First-principles data

formula & space group & functional & result & observed \\
\hline
CrN6H18I7 & C2/m & r2SCAN+U+rVV10 & dE_g/dP -66.0 meV/GPa; theoretical volumetric deformation potential of the energy gap 1.01 eV; theoretical logarithmic volume derivative of the minimum direct bandgap 1.02 eV; volume dependence of the magnetic moment, ∂ln m/∂ln V 0.03; bulk modulus 15.2 GPa & - \\
Y3InSe6 & Cmc21 & r2SCAN+rVV10 & dE_g/dP -23.7 meV/GPa; theoretical volumetric deformation potential of the energy gap 1.37 eV; theoretical logarithmic volume derivative of the minimum direct bandgap 2.03 eV; bulk modulus 58.0 GPa & - \\
ZrCs2IBr5 & I4mm & r2SCAN+rVV10 & dE_g/dP -102 meV/GPa; theoretical volumetric deformation potential of the energy gap 1.49 eV; theoretical logarithmic volume derivative of the minimum direct bandgap 1.62 eV; bulk modulus 14.5 GPa & - \\
cesium hexachloromolybdate(IV) & Fm-3m & r2SCAN+U+rVV10 & dE_g/dP -71.3 meV/GPa; theoretical volumetric deformation potential of the energy gap 1.14 eV; theoretical logarithmic volume derivative of the minimum direct bandgap 0.58 eV; volume dependence of the magnetic moment, ∂ln m/∂ln V 0.02; bulk modulus 16.0 GPa & - \\
Sn2SrI6 & C2/m & r2SCAN+rVV10 & dE_g/dP -69.5 meV/GPa; theoretical volumetric deformation potential of the energy gap 0.94 eV; theoretical logarithmic volume derivative of the minimum direct bandgap 1.54 eV; bulk modulus 13.6 GPa & - \\
MoGaO4F & P4/nmm & r2SCAN & dE_g/dP 8.3 meV/GPa; theoretical volumetric deformation potential of the energy gap -0.86 eV; theoretical logarithmic volume derivative of the minimum direct bandgap -0.93 eV; bulk modulus 104 GPa & - \\
CaMg2MoN4 & Pmn21 & r2SCAN & dE_g/dP 21.9 meV/GPa; theoretical volumetric deformation potential of the energy gap -2.43 eV; theoretical logarithmic volume derivative of the minimum direct bandgap -2.81 eV; bulk modulus 111 GPa & - \\
VZn2O4 & Imma & r2SCAN+U & dE_g/dP -3.2 meV/GPa; theoretical volumetric deformation potential of the energy gap 0.57 eV; theoretical logarithmic volume derivative of the minimum direct bandgap 0.48 eV; volume dependence of the magnetic moment, ∂ln m/∂ln V 0.35; bulk modulus 182 GPa & - \\
palladium dioxide & P-3m1 & r2SCAN+rVV10 & dE_g/dP -23.2 meV/GPa; theoretical volumetric deformation potential of the energy gap 1.16 eV; theoretical logarithmic volume derivative of the minimum direct bandgap 1.18 eV; bulk modulus 50.1 GPa & - \\
CdI2-type hafnium disulphide & - & r2SCAN+rVV10 & dE_g/dP -144 meV/GPa; theoretical volumetric deformation potential of the energy gap 4.27 eV; theoretical logarithmic volume derivative of the minimum direct bandgap 1.99 eV; bulk modulus 29.6 GPa & bulk modulus 31.9 GPa \\
ZnIn4P4S & R3m & r2SCAN+rVV10 & dE_g/dP 48.3 meV/GPa; theoretical volumetric deformation potential of the energy gap -3.40 eV; theoretical logarithmic volume derivative of the minimum direct bandgap -3.40 eV; bulk modulus 70.5 GPa & - \\
m-lanthanum vanadate & - & r2SCAN & dE_g/dP 8.2 meV/GPa; theoretical volumetric deformation potential of the energy gap -0.85 eV; theoretical logarithmic volume derivative of the minimum direct bandgap -1.32 eV; bulk modulus 105 GPa & bulk modulus 99 GPa (equation of state) \\
IrFeSrO5 & P-1 & r2SCAN+U & dE_g/dP -4.7 meV/GPa; theoretical volumetric deformation potential of the energy gap 0.34 eV; theoretical logarithmic volume derivative of the minimum direct bandgap -0.15 eV; volume dependence of the magnetic moment, ∂ln m/∂ln V 0.07; bulk modulus 72.7 GPa & - \\
Sb2O2(CO3) & Cm & r2SCAN+rVV10 & dE_g/dP -90.3 meV/GPa; theoretical volumetric deformation potential of the energy gap 2.38 eV; theoretical logarithmic volume derivative of the minimum direct bandgap 3.64 eV; bulk modulus 26.4 GPa & - \\
matlockite-type barium hydride chloride & - & r2SCAN & dE_g/dP -93.3 meV/GPa; theoretical volumetric deformation potential of the energy gap 3.33 eV; theoretical logarithmic volume derivative of the minimum direct bandgap 3.33 eV; bulk modulus 35.6 GPa & - \\
CuAg2SrF6 & P21/c & r2SCAN & dE_g/dP -53.6 meV/GPa; theoretical volumetric deformation potential of the energy gap 3.44 eV; theoretical logarithmic volume derivative of the minimum direct bandgap 3.36 eV; volume dependence of the magnetic moment, ∂ln m/∂ln V 0.10; bulk modulus 64.1 GPa & - \\
molybdenum ferrite & C2/m & r2SCAN+U & dE_g/dP -1.8 meV/GPa; theoretical volumetric deformation potential of the energy gap 0.32 eV; theoretical logarithmic volume derivative of the minimum direct bandgap 0.06 eV; volume dependence of the magnetic moment, ∂ln m/∂ln V 0.22; bulk modulus 183 GPa & - \\
Be2CsH5 & P4132 & r2SCAN & dE_g/dP 5.2 meV/GPa; theoretical volumetric deformation potential of the energy gap -0.13 eV; theoretical logarithmic volume derivative of the minimum direct bandgap -0.50 eV; bulk modulus 24.2 GPa & - \\
FeSn3(PO4)6 & R3 & r2SCAN+U & dE_g/dP -12.5 meV/GPa; theoretical volumetric deformation potential of the energy gap 0.64 eV; theoretical logarithmic volume derivative of the minimum direct bandgap 1.02 eV; volume dependence of the magnetic moment, ∂ln m/∂ln V 0.02; bulk modulus 51.2 GPa & - \\
Ba5P2O2 & Fmmm & r2SCAN+rVV10 & dE_g/dP 6.0 meV/GPa; theoretical volumetric deformation potential of the energy gap -0.26 eV; theoretical logarithmic volume derivative of the minimum direct bandgap -0.28 eV; bulk modulus 42.7 GPa & - \\
LaTi(PO4)2 & C2 & r2SCAN+U & dE_g/dP -9.0 meV/GPa; theoretical volumetric deformation potential of the energy gap 0.72 eV; theoretical logarithmic volume derivative of the minimum direct bandgap 0.56 eV; volume dependence of the magnetic moment, ∂ln m/∂ln V 0.09; bulk modulus 80.5 GPa & - \\
MoGa2MnO6 & C2/c & r2SCAN+U & dE_g/dP -16.1 meV/GPa; theoretical volumetric deformation potential of the energy gap 2.72 eV; theoretical logarithmic volume derivative of the minimum direct bandgap 2.48 eV; volume dependence of the magnetic moment, ∂ln m/∂ln V 0.18; bulk modulus 169 GPa & - \\
WCr4F12 & I4/mmm & r2SCAN+U & dE_g/dP -34.2 meV/GPa; theoretical volumetric deformation potential of the energy gap 2.09 eV; theoretical logarithmic volume derivative of the minimum direct bandgap 2.03 eV; volume dependence of the magnetic moment, ∂ln m/∂ln V 0.02; bulk modulus 61.2 GPa & - \\
NbOBr2Cl & C2 & r2SCAN+rVV10 & dE_g/dP -24.1 meV/GPa; theoretical volumetric deformation potential of the energy gap 0.39 eV; theoretical logarithmic volume derivative of the minimum direct bandgap 0.22 eV; bulk modulus 16.1 GPa & - \\
MnY3O6 & Cmc21 & r2SCAN+U & dE_g/dP 10.2 meV/GPa; theoretical volumetric deformation potential of the energy gap -1.51 eV; theoretical logarithmic volume derivative of the minimum direct bandgap -2.04 eV; volume dependence of the magnetic moment, ∂ln m/∂ln V 0.19; bulk modulus 149 GPa & - \\
sodium zinc arsenate & P63 & r2SCAN & dE_g/dP 20.1 meV/GPa; theoretical volumetric deformation potential of the energy gap -0.81 eV; theoretical logarithmic volume derivative of the minimum direct bandgap -0.81 eV; bulk modulus 40.3 GPa & - \\
TlAgSe & Pnma & r2SCAN & dE_g/dP -9.6 meV/GPa; theoretical volumetric deformation potential of the energy gap 0.42 eV; bulk modulus 43.8 GPa & - \\
SrPbO2H2Br2 & Cm & r2SCAN & dE_g/dP -27.1 meV/GPa; theoretical volumetric deformation potential of the energy gap 0.76 eV; theoretical logarithmic volume derivative of the minimum direct bandgap 0.46 eV; bulk modulus 28.0 GPa & - \\
vanadium monotelluride & P4/nmm & r2SCAN+rVV10 & dE_g/dP -92.8 meV/GPa; theoretical volumetric deformation potential of the energy gap 2.12 eV; theoretical logarithmic volume derivative of the minimum direct bandgap 1.79 eV; volume dependence of the magnetic moment, ∂ln m/∂ln V 0.85; bulk modulus 22.8 GPa & - \\
SnScCuTe3 & Cmcm & r2SCAN+rVV10 & dE_g/dP -14.3 meV/GPa; theoretical volumetric deformation potential of the energy gap 0.71 eV; theoretical logarithmic volume derivative of the minimum direct bandgap -0.26 eV; bulk modulus 49.4 GPa & - \\
VCaO3 & P-1 & r2SCAN+U & dE_g/dP -13.6 meV/GPa; theoretical volumetric deformation potential of the energy gap 2.46 eV; theoretical logarithmic volume derivative of the minimum direct bandgap 1.56 eV; volume dependence of the magnetic moment, ∂ln m/∂ln V 0.63; bulk modulus 182 GPa & - \\
Mg(ClO4)2·2H2O & C2/m & r2SCAN+rVV10 & dE_g/dP 89.7 meV/GPa; theoretical volumetric deformation potential of the energy gap -1.64 eV; theoretical logarithmic volume derivative of the minimum direct bandgap -2.29 eV; bulk modulus 18.3 GPa & - \\